First-principles data

crystal & space group & system & functional & remark & result & measured \\
\hline
betaII-lithium iron silicate & - & - & HSE06 & doubtful & computed widest gap in the density of states around E$_F$ 3.639 eV & - \\
WRhPt & I4mm & (100) surface, 5.5 Å film & LDA & - & workfunction 4.66 eV & - \\
Pd3Se4 & C2/m & (001) surface, 11.1 Å film & HSE06 & - & DOS within ~0.2 eV of E$_F$ 0.409 states/eV per atom & - \\
Ti-Cu-Al compound TiCuAl$_4$ & I4/mmm, No. 139 & neutral interstitial N, simulation box of 24 atoms & r2SCAN & - & DOS within ~0.4 eV of E$_F$ 0.434 states/eV per atom & - \\
ScLa$_2$Te$_2$S$_2$ & I4/mmm, No. 139 & (100) surface, film 11.9 angstroms in thickness & r²SCAN+D3(BJ)-ATM & - & workfunction 3.05 eV & - \\
La2NiGa8 & Cmmm & - & PBEsol & - & lattice parameter along the a axis 6.109 Å; unit-cell edge length b 6.119 Å; lattice parameter c 11.35 Å & - \\
vanadium selenide VSe$_5$ & Cmcm, No. 63 & - & rVV10 & - & spin polarization near the Fermi level 52.90 %; largest atomic spin magnetic moment 1.108 μB & - \\
Y-Ir-Zn compound Y$_8$IrZn$_2$ & P$\bar{1}$, No. 2 & neutral Ir interstitial, simulation box of 33 atoms & BEEF-vdW & - & DOS within ~0.4 eV of E$_F$ 0.911 states/eV per atom & - \\
vanadium platinum germanide VPt$_7$Ge$_2$ & I4/mmm, No. 139 & vanadium-site W, 1 out of 5 & PBEsol & - & ΔE$_{sub}$ 0.73 eV & - \\
Mn-Co compound Mn$_3$Co & P6$_3$/mmc, No. 194 & (0001) surface, film 3.9 angstroms in thickness & PBEsol & - & workfunction 5.11 eV & - \\
FeSi-type AlPt & - & - & vdW-DF2 & - & computed band gap E$_g$ 0.00 eV & band gap = 0 eV (a metal, no gap) \\
ordered Sn$_{0.25}$Si$_{0.25}$Ge$_{0.5}$ & C222, No. 21 & - & AM05 & - & computed widest gap in the density of states around E$_F$ 0.316 eV; computed HOMO-LUMO gap 0.316 eV & - \\
Cs3RbGe2Cl6Br2 & Amm2 & - & PET-OMAD-S (machine-learned potential) & - & average volume per atom 33.3 A^3/atom & - \\
Ta-Mo compound Ta$_7$Mo & P$\bar{1}$, No. 2 & Ta-site Hf (next to 4 Mo and 4 Ta), 1 out of 28 & PBEsol & - & ΔE$_{sub}$ 0.29 eV & - \\
Ti-Cu-Zn compound Ti$_4$CuZn & P4/mmm, No. 123 & - & LDA & - & DOS within ~0.2 eV of E$_F$ 0.923 states/eV per atom & - \\
scandium bismuth telluride Sc$_3$BiTe$_2$ & Immm, No. 71 & - & PET-OMat-S (machine-learned potential) & - & frequency of the lowest Γ-point optical mode (negative values denote imaginary frequencies) 38.15 1/cm & - \\